{"formula": "trigonal Ga6P5As", "sg": "P3m1, trigonal", "case": "+2.25% shear, axes [0001] and [1-100]", "xc": "GFN1-xTB (tight binding)", "strain-induced change in total energy [meV/atom]": 1.105, "shear stress component [GPa]": 0.695}
{"formula": "NiAs-type SnCu", "sg": "P63/mmc", "case": "+1% uniaxial strain along [0001]", "xc": "PBEsol", "volume per atom [Å³/atom]": 18.4, "measured": "unstrained SnCu (P63/mmc): volume 19.33 Å³/atom (diffraction)"}
{"formula": "rutile TiO2", "sg": "P42/mnm", "case": "+1% biaxial strain in the (001) plane", "xc": "MACE-MPA-0 (machine-learned potential)", "remark": "without LO-TO splitting", "top zone-centre optical mode [cm⁻¹]": 742, "measured": "unstrained TiO2 (rutile, P42/mnm): highest zone-centre phonon 826 cm⁻¹ (Raman)"}
{"formula": "EuSrSeTe", "sg": "R3m", "case": "-3% uniaxial strain along [0001]", "xc": "PBE", "remark": "doubtful", "electronic DOS in a window of about ±0.2 eV centered on the Fermi energy [states/eV per atom]": 0.462, "near-EF spin polarization [%]": 84.85}
{"formula": "δ1-molybdenum mononitride", "case": "ε_biax = +2.4% in the (0001) plane", "xc": "r²SCAN", "(0001) out-of-plane strain [%]": -1.377}
{"formula": "Ti2GeSi3", "sg": "P2/c", "xc": "PW91", "electronic DOS in a window of about ±0.4 eV centered on the Fermi energy [states/eV per atom]": 0.371}
{"formula": "Zn3SSeTe", "sg": "P3m1", "xc": "SevenNet-0 (machine-learned potential)", "heat of formation [eV atom⁻¹]": -0.63}
{"formula": "rhombohedral CdZnO2", "sg": "R3m, rhombohedral", "case": "ε_biax = -1.5% in the (10-10) plane", "xc": "RPBE", "remark": "doubtful: the gap is so narrow that the bands may be crossed or inverted", "calculated VBM–CBM gap [eV]": 0.08}
{"formula": "cubic LiCu3O2", "sg": "Pn-3m, cubic", "xc": "PBEsol", "electronic DOS in a window of about ±0.4 eV centered on the Fermi energy [states/eV per atom]": 0.769}
{"formula": "B2 CaCd", "sg": "Pm-3m", "xc": "PBE", "heat of formation [eV atom⁻¹]": -0.36}
{"formula": "hexagonal ScIn2GaO6", "sg": "P-6m2, hexagonal", "xc": "GW (G0W0 from PBE)", "calculated VBM–CBM gap [eV]": 2.88}
{"formula": "Cd2TeSe", "sg": "Cm", "case": "+3% uniaxial strain along [010], other dimensions held", "xc": "bond-order (force field)", "strain-induced change in total energy [meV/atom]": 5.961, "tension-positive uniaxial stress [GPa]": 2.016}
{"formula": "monoclinic Ir2GeSi", "sg": "P21, monoclinic", "case": "ε_biax = -1.5% in the (001) plane", "xc": "PBE", "lattice constant a [Å]": 4.773, "lattice parameter b [Å]": 4.764, "lattice constant c [Å]": 4.946, "density [g cm⁻³]": 14.33, "average nearest-neighbor distance [Å]": 2.495, "minimum first-shell coordination distance d_min of Ge [Å]": 2.515}
{"formula": "Zr2Fe3Ge", "sg": "P63/mmc", "case": "+1% uniaxial strain along [0001]", "xc": "SevenNet-0 (machine-learned potential)", "volume per atom [Å³/atom]": 15.0}
{"formula": "Ba3HfZr2O9", "sg": "Cmmm", "case": "+0.5% biaxial strain in the (001) plane", "xc": "PBE", "volume per atom [Å³/atom]": 15.2}
{"formula": "RuPt2NiGe4", "sg": "Pm", "case": "-4.5% uniaxial strain along [010]", "xc": "PBEsol", "longest Ru bond length in the first coordination shell [Å]": 2.985, "average lateral strain [%]": 1.920}
{"formula": "hexagonal MoVSe4", "sg": "P-6m2, hexagonal", "xc": "rev-vdW-DF2", "volume per atom [Å³/atom]": 20.3}
{"formula": "La4Y2O9", "sg": "C2/m", "xc": "PBEsol", "volume per atom [Å³/atom]": 15.0}
{"formula": "h-boron nitride", "sg": "P63/mmc, hexagonal", "case": "(0001) biaxial strain, ε∥ = +2.4%, ε⊥ = 0", "xc": "non-SCC DFTB+LJ (tight binding)", "calculated smallest valence-to-conduction band gap at the same k-point [eV]": 3.333, "measured": "BN (hexagonal (h-BN), P63/mmc): smallest direct gap 6.4 eV (film, 300 K, photocurrent spectroscopy)"}
{"formula": "orthorhombic CuCoTiO4", "sg": "Imma, orthorhombic", "case": "ε_biax = -0.5% in the (001) plane", "xc": "vdW-DF-C09", "calculated VBM–CBM gap [eV]": 0.45}
{"formula": "rhombohedral Zr2NSe", "sg": "R-3m, rhombohedral", "xc": "PBEsol", "density [g cm⁻³]": 7.293, "average nearest-neighbor distance [Å]": 2.402, "lattice constant a [Å]": 3.436, "lattice constant c [Å]": 18.41, "average distance from the Se site to its 6 nearest neighbors [Å]": 2.785}
{"formula": "Na3OCl", "sg": "Pm-3m", "case": "+2% biaxial strain in the (001) plane, other dimensions held", "xc": "r²SCAN", "remark": "without LO-TO splitting", "top zone-centre optical mode [cm⁻¹]": 423}
{"formula": "α-Ti", "sg": "P63/mmc", "xc": "LDA", "lowest optical-branch frequency at the BZ center (negative for an imaginary mode) [cm⁻¹]": 113.3}
{"formula": "orthorhombic Sr2LaNbO6", "sg": "Pmm2, orthorhombic", "case": "ε_biax = -1.5% in the (001) plane", "xc": "PBEsol", "remark": "doubtful", "hole effective mass mh* harmonically averaged over directions [m_0]": 2.603}